{"formula": "tetragonal Li2BaSnTe4", "sg": "I-42m, #121", "xc": "a thermal average over PBEsol's bands (fitted to HSE06's)", "electron conductivity effective mass (HSE06) [m_0]": 0.339}
{"formula": "monoclinic Ba3In2P4", "sg": "C2/c, #15", "xc": "r2SCAN+rVV10", "aa component of the lattice thermal conductivity tensor at 300 K (BTE with r2SCAN force constants) [W m-1 K-1]": 1.69, "b-axis κl at T = 300 K obtained by solving the BTE with the r²SCAN functional [W m-1 K-1]": 1.61, "phonon thermal conductivity along the c axis at 300 K from r2SCAN Boltzmann transport calculations [W m-1 K-1]": 1.42, "Λ50 at 300 K (phonon BTE, r2SCAN) [nm]": 48.4, "r2SCAN-BTE orientationally averaged lattice thermal conductivity at 300 K in the isotopically pure limit [W m-1 K-1]": 1.58, "τ_4ph⁻¹/τ_tot⁻¹ for heat-carrying modes (r2SCAN-BTE, T = 300 K) [%]": 11.9}
{"formula": "Ta5Ga3", "sg": "I4/mcm", "case": "(101) surface", "xc": "r²SCAN", "work function φ [eV]": 4.26}
{"formula": "B-type Sc2O3", "sg": "C2/m", "measured": "density 4.163 g/cm³ (monoclinic); Sc2O3 (Ia-3): cohesive energy 7.03 eV per atom (with the zero-point motion left in, extrapolated to 0 K, from enthalpies of formation and atomisation)", "xc": "r²SCAN", "crystal density [g/cm³]": 4.14, "energy relative to competing phases [meV per atom]": 66, "atomization energy per atom [eV per atom]": 7.11}
{"formula": "monoclinic Sn2Te5", "sg": "C2/m, #12", "xc": "r²SCAN", "crystal density [g/cm³]": 6.26, "energy relative to competing phases [meV per atom]": 74, "atomization energy per atom [eV per atom]": 2.63, "D(EF) [per eV per atom]": 0.33}
{"formula": "tetragonal BaCu2O2", "sg": "I41/amd, #141", "case": "temperature: 300, bands: hse06, doping: 20", "xc": "Boltzmann transport at a constant relaxation time (r2SCAN's bands fitted to HSE06's, with spin-orbit coupling)", "constant-relaxation-time thermoelectric power for 10²⁰ electrons/cm³ at 300 K [μV K⁻¹]": -60, "inertial (conductivity) effective mass at 300 K with 10²⁰ electrons/cm³ [m_0]": 0.42, "Nv*K* for electrons (n = 10²⁰ cm⁻³, T = 300 K)": 1.1, "power factor S²σ at optimal electron doping at 300 K for a relaxation time of 10 fs [μW/(cm K²)]": 2.9, "n-type PF_max (best axis, 300 K, τ = 10 fs) [μW/(cm K²)]": 3.7, "n-type power factor anisotropy at 300 K (best-axis peak over worst-axis value at the same doping)": 2.7}
{"formula": "hexagonal Zr3SiC2", "sg": "P63/mmc, #194", "case": "(0001) surface", "xc": "r²SCAN", "E_surf [J m-2]": 2.22}
{"formula": "rhombohedral Bi2SeS2", "sg": "R-3m, #166", "xc": "HSE06+D3", "calculated energy gap [eV]": 1.23}
{"formula": "Ta2Pd3Se8", "sg": "Pbam", "case": "temperature: 600, carriers: electrons, doping: 19", "xc": "r²SCAN", "AMSET peak σS² along the most favourable axis divided by σS² along the least favourable axis at equal n-type doping and 600 K": 8.5, "peak n-type ZT at 600 K with an assumed lattice thermal conductivity": 1.26, "deformation potential constant E1 for electrons [eV]": 0.8, "ε∞ (AMSET input)": 13.0}
{"formula": "monoclinic SrRh3As2", "sg": "C2/m, #12", "xc": "G0W0@r2SCAN", "G0W0 electron lifetime at 2 eV [fs]": 6.2, "λ_IMFP of electrons at an energy of 2 eV (G0W0) [nm]": 2.28, "λ_IMFP of electrons at an energy of 5 eV (G0W0) [nm]": 0.9, "inelastic lifetime τ of 2 eV holes in the G0W0 approximation [fs]": 3.9, "hole IMFP at 2 eV (G0W0) [nm]": 0.5}
{"formula": "monoclinic CaAl2O4 (calcium monoaluminate)", "sg": "P21/m, #11", "xc": "Boltzmann equation in r2SCAN", "fractional contribution of intermode tunnelling to κph at T = 300 K from the phonon Boltzmann equation in r2SCAN [%]": 3.25, "max/min LTC anisotropy at 300 K (DFT-r2SCAN + BTE)": 1.78, "lowest principal lattice thermal conductivity at 300 K from the phonon Boltzmann equation with r2SCAN force constants [W m-1 K-1]": 12.14, "average phonon linewidth-to-frequency ratio at 300 K from the Boltzmann transport equation with r2SCAN [%]": 1.06, "average lattice thermal conductivity at 300 K (r2SCAN) [W m-1 K-1]": 16.7}
{"formula": "orthorhombic TiW5", "sg": "Cmmm, #65", "xc": "r²SCAN", "atomic volume [Å^3/atom]": 15.8}
{"formula": "ilmenite zinc tin trioxide", "xc": "r2SCAN+U", "r2SCAN+U BTE 4ph share of heat-carrying phonon scattering at T = 300 K [%]": 13.0}
{"formula": "hexagonal HfMn2", "sg": "P63/mmc, #194", "xc": "r²SCAN", "G [GPa]": 91, "elastic modulus [GPa]": 207}
{"formula": "AuGa", "sg": "Pnma", "xc": "r²SCAN", "G [GPa]": 28, "elastic modulus [GPa]": 77}
{"formula": "rhombohedral Bi3ScO6", "sg": "R-3, #148", "xc": "r²SCAN", "ΔEf [eV per atom]": -1.87}
{"formula": "GaAl3", "sg": "Pm-3m", "xc": "r2SCAN+rVV10", "crystal density [g/cm³]": 3.90, "energy relative to competing phases [meV per atom]": 52, "atomization energy per atom [eV per atom]": 3.51, "D(EF) [per eV per atom]": 0.42}
{"formula": "rhombohedral Ni3TeO6 (trinickel tellurate)", "sg": "R3, #146", "measured": "volume 10.37 Å³/atom (292 K, diffraction)", "xc": "r²SCAN", "atomic volume [Å^3/atom]": 10.3}
{"formula": "orthorhombic Dy2Ni2Cd3", "sg": "Cmmm, #65", "case": "(131) surface, ISPIN = 1", "xc": "r²SCAN", "E_surf [J m-2]": 1.02}
{"formula": "Sc6O5", "sg": "C2/m", "xc": "r²SCAN", "plasma energy ħω_p (r2SCAN) [eV]": 3.14, "300 K resistivity of 8-nm-wide square nanowires calculated with the r²SCAN functional [μΩ-cm]": 92.0, "r2SCAN electron-phonon resistivity at 77 K in the Ziman approximation [μΩ-cm]": 8.08, "electron mean free time in the Drude model at 300 K [fs]": 5.81, "temperature coefficient of resistivity (TCR) due to electron-phonon scattering at 300 K, calculated with r2SCAN [% per K]": 0.406, "maximum-to-minimum directional resistivity ratio from the r²SCAN functional": 1.40}
{"formula": "hexagonal LuBeGe", "sg": "P-6m2, #187", "xc": "r²SCAN", "vF (rms) [10⁵ m/s]": 7.03, "a-axis plasma frequency [eV]": 4.95, "unscreened plasma frequency along b [eV]": 4.95, "plasma frequency along the c axis [eV]": 5.00}
{"formula": "tetragonal TaIr8", "sg": "I4/mmm, #139", "xc": "PBEsol", "electrical resistivity due to phonon scattering at 300 K along the least resistive direction, with spin-orbit interaction [μΩ-cm]": 17.12, "ratio of the largest to the smallest principal resistivity with spin-orbit coupling (SOC)": 1.51, "ρph(77 K) from Ziman's formula (SOC included) [μΩ-cm]": 3.42, "relative temperature coefficient of the electron-phonon resistivity, d(ln ρ)/dT, at 300 K with spin-orbit coupling (SOC) [% per K]": 0.359, "electron transport lifetime τtr at 300 K (Drude model, SOC included) [fs]": 9.1, "unscreened plasma energy ħω_p (PBEsol, spin-orbit interaction included) [eV]": 4.94}
{"formula": "rhombohedral Mn3WO6", "sg": "R-3, #148", "xc": "r²SCAN", "lowest zone-center optical phonon frequency [cm^-1]": 73}
{"formula": "orthorhombic HfZr2N4", "sg": "Cmcm, #63", "xc": "r2SCAN with independent particles and HSE06's gap, where absorption reaches 1 per μm", "remark": "by direct transitions alone, 0.80 eV above the indirect gap", "photon energy at which the absorption coefficient reaches 1 μm⁻¹ [eV]": 1.52}
{"formula": "FeB-type zirconium monogermanide", "xc": "r2SCAN+rVV10", "atomic volume [Å^3/atom]": 18.6}
{"formula": "Ti3Ru4Si", "sg": "P4/mmm", "xc": "r²SCAN", "electrical resistivity due to phonon scattering at 300 K in the direction of highest conductivity, calculated with r²SCAN [μΩ-cm]": 12.53, "maximum-to-minimum directional resistivity ratio from the r²SCAN functional": 1.35, "r2SCAN electron-phonon resistivity at 77 K in the Ziman approximation [μΩ-cm]": 1.05, "temperature coefficient of resistivity (TCR) due to electron-phonon scattering at 300 K, calculated with r2SCAN [% per K]": 0.411, "r2SCAN Drude scattering time τ at 300 K [fs]": 68.9, "plasma energy ħω_p (r2SCAN) [eV]": 2.28}
{"formula": "hexagonal Zr2Se", "sg": "P63/mmc, #194", "xc": "Meep, on r2SCAN", "polarization extinction ratio (PER) of the wire grid at 365 nm [dB]": 29.1, "wire-grid transmittance T at λ = 365 nm [%]": 65}
{"formula": "tetragonal Sr3Zr2O7", "sg": "I4/mmm, #139", "case": "(001) surface", "xc": "r²SCAN", "E_surf [J m-2]": 0.90}
{"formula": "triclinic Ag2HgSiTe2Se2", "sg": "P1, #1", "case": "ISPIN = 1", "xc": "HSEsol", "calculated energy gap [eV]": 1.31}
{"formula": "monoclinic ordered AgGaSe0.5S1.5", "sg": "C2, #5", "case": "temperature: 300", "xc": "Boltzmann equation in PET-MAD, on a structure that the potential relaxed and DFT didn't", "fractional contribution of the wave-like channel to κph at T = 300 K from the BTE using a machine-learning potential (MLP) [%]": 19.55, "four-phonon scattering rate normalized to the total rate for heat-carrying phonons at 300 K (BTE with MLP force constants) [%]": 25.6, "mean free path above which phonons carry half of the heat at 300 K (Boltzmann transport, machine-learned potential) [nm]": 4.8, "κL along a at 300 K (MLIP, BTE) [W m-1 K-1]": 0.69, "κ_lat along the b axis at 300 K from the phonon Boltzmann equation with a machine-learned potential [W m-1 K-1]": 0.58, "κL along c at 300 K (MLIP-BTE) [W m-1 K-1]": 0.67}
{"formula": "cubic HfMoRe2", "sg": "Fm-3m, #225", "xc": "r²SCAN", "ΔEf [eV per atom]": -0.23}
{"formula": "hexagonal Re2N", "sg": "P63/mmc, #194", "case": "gap: HSE06, wavelength: 365, period: 100, width: 30, height: 250", "xc": "Meep, on r2SCAN", "remark": "a lower bound", "polarization extinction ratio (PER) of the wire grid at 365 nm [dB]": 66.3}